We ran PBEsol on CaLa$_{2}$Bi$_{2}$ [P4/mbm] and found that its net moment is 0.00 μB per atom.

We ran r2SCAN on Ru$_{16}$Si$_{15}$Te [Fm$\bar{3}$m] and found that its energy of formation is -0.52 eV per atom.

When interstitial O in ScNiP [Pnma] is calculated with r2SCAN, the binding energy of one added O atom is 1.51 eV, the volume that one added O atom takes up is 9.6 Å³ and the change of the cell's net moment with one O atom added is 0.00 μB.

We ran r2SCAN on Cs$_{3}$Rb(O$_{2}$)$_{4}$ [I$\bar{4}$2m] and found that its energy of formation is -0.90 eV per atom.

We ran r²SCAN+rVV10 on Ba$_{6}$AgIn$_{3}$ [Amm2] (remark: the magnetic order is undecided) and found that its net moment is 0.05 μB per atom.

When MgV$_{3}$O$_{9}$ [C2/c] is calculated with r2SCAN (remark: the magnetic order is undecided), the net moment is 0.08 μB per atom.

When chalcopyrite MgSiAs$_{2}$ is calculated with HSE06 with spin-orbit coupling where it matters, at 300 K, the density-of-states mass of the holes in HSE06 is 0.35 mₑ.

When the (031) surface of Fe$_{2}$Co$_{5}$Si [Pbam] is calculated with r2SCAN, the surface energy is 2.44 J/m².

Experimentally, ScAuSi (P-6m2) has a volume of 17.42 Å³/atom (diffraction). When ScAuSi [P$\bar{6}$m2] is calculated with r²SCAN+rVV10, the volume is 17.5 Å³ per atom.

We ran HSE06 on YInO3 [Pnma] and found that its complexity factor of the electrons in HSE06 is 1, its electron mass in HSE06, in the lightest direction is 0.37 mₑ, its electron mass in HSE06, in the heaviest direction is 0.41 mₑ, its least vertical distance from the electrons' band to the next, near its edge, in HSE06 is 2.26 eV, its assured complexity factor of the electrons in HSE06 is 1 and its assured density-of-states mass of the electrons in HSE06 is 0.38 mₑ.

When ZrSnSe4 [Imm2] is calculated with HSE06, the theoretical band gap is 1.20 eV.

When K$_{2}$GeAs$_{2}$ [Ibam] is calculated with r²SCAN+rVV10, the elongation of the equilibrium shape is 1.45, the flatness of the equilibrium shape is 1.17, the share of the equilibrium shape on its main form of face is 27 %, the mean surface energy of the equilibrium shape is 0.36 J/m², the formation energy of a 5 nm particle is -0.423 eV per atom and the sphericity of the equilibrium shape is 0.91.

When GeS2 (I-42d) is measured, the volume is 22.88 Å³/atom (diffraction). We ran HSE06+D3 on GeS$_{2}$ [P4$_{2}$/nmc] and found that its volume is 21.4 Å³ per atom.

We ran HSE06 on Bi$_{2}$O$_{2}$(SO$_{3}$) [P1] and found that its theoretical least direct gap is 3.92 eV.

We ran r²SCAN+U on CrMoF$_{6}$ [R$\bar{3}$] and found that its shear modulus is 31 GPa and its Young's modulus is 70 GPa.

We ran r2SCAN on SrMg$_{5}$P$_{4}$ [P$\bar{3}$m1] and found that its volume is 21.3 Å³ per atom.

When GaHf3N4 [Pm-3m] is calculated with r²SCAN+rVV10, the shear modulus is 132 GPa and the Young's modulus is 337 GPa.

We ran r²SCAN+rVV10 on Sr$_{4}$Bi$_{2}$O [I4mm] and found that its density is 5.95 g/cm³, its energy above competing phases is -72 meV/atom and its cohesive energy is 3.97 eV/atom.

When Mg2HfO4 [C2/m] is calculated with r2SCAN, the shear modulus is 65 GPa and the Young's modulus is 169 GPa.

We ran r²SCAN+rVV10 on ZnInAsTe [R3m] and found that its flatness of the equilibrium shape is 1, its mean surface energy of the equilibrium shape is 0.577 J/m² and its sphericity of the equilibrium shape is 0.91.

We ran r2SCAN on HgS2O7 [P21/c] and found that its volume is 14.1 Å³ per atom.

We ran an estimate of Ce³⁺'s light (PBEsol ΔSCF and a learned potential's force constants, scaled to measurement) on cubic SrF$_{2}$ [Fm$\bar{3}$m] and found that its estimated energy of Ce³⁺'s 5d-4f emission is 4.03 eV.

We ran r²SCAN+rVV10 on CaSn4Te5 [R-3m] and found that its bulk modulus is 46 GPa.

We ran r²SCAN+rVV10 on Al2Si4O10(O2) [P-1] and found that its volume is 11.9 Å³ per atom.

We ran RPBE on HfZr$_{4}$N$_{5}$ [I4/m] and found that its adsorption energy of C by RPBE is 2.62 eV.

When wolframite-type ScNbO$_{4}$ is calculated with r²SCAN+rVV10, the energy of formation is -3.42 eV per atom.

We ran r²SCAN+rVV10 on Bi$_{2}$SnS$_{4}$ [R$\bar{3}$m] and found that its volume is 25.6 Å³ per atom.

We ran r²SCAN+rVV10 on the (51$\bar{2}$) surface of AgCdGaTe$_{3}$ [Cm] and found that its surface energy is 0.38 J/m².

Experimentally, NbO2 (tetragonal, I41/a) has a shear modulus of 97.7 GPa (298 K, Hill average from single-crystal constants, ultrasonic pulse). When NbO$_{2}$ [I4$_{1}$/a] (NM calculation) is calculated with r2SCAN, the shear modulus is 89 GPa and the Young's modulus is 236 GPa.

When Tl$_{2}$SrTe$_{2}$ [R$\bar{3}$m] is calculated with HSE06, the theoretical band gap is 1.49 eV.

We ran r²SCAN0 on lakargiite (CaZrO$_{3}$) and found that its electronic permittivity is 3.82, its lowest optical vibration at Γ is 96 cm⁻¹ and its highest vibration at Γ, with the longitudinal shift is 798 cm⁻¹.

When TaFe$_{7}$Co$_{24}$ [Pm$\bar{3}$m] is calculated with r2SCAN, the largest atomic moment is 3.01 μB, the magnetisation is 1.97 T, the size of the spin polarisation at Fermi level is 57 % and the lead of parallel spins over the best other order is 56 meV per magnetic atom.